{"formula": "coloradoite (HgTe)", "xc": "LAK", "formation enthalpy [eV/atom]": 0.0, "measured": "formation enthalpy = -32.2 kJ/mol (cubic, 298 K)"}
{"formula": "calcite-type CoCO3", "xc": "r2SCAN+D3", "remark": "D3 may have made this false", "theoretical minimum direct band gap [eV]": 1.74}
{"formula": "orthorhombic NdFeO3", "xc": "revPBE", "a [Å]": 5.740, "b [Å]": 7.855, "lattice parameter c [Å]": 5.495, "measured": "a = 5.579 Å (polycrystal, 295 K, powder XRD, on the paper's own axes)"}
{"formula": "Ca3Al2Si3O12", "sg": "Ia-3d", "xc": "LAK", "average volume per atom [Å³ per atom]": 10, "measured": "volume = 10.39 Å³/atom (293 K, diffraction)"}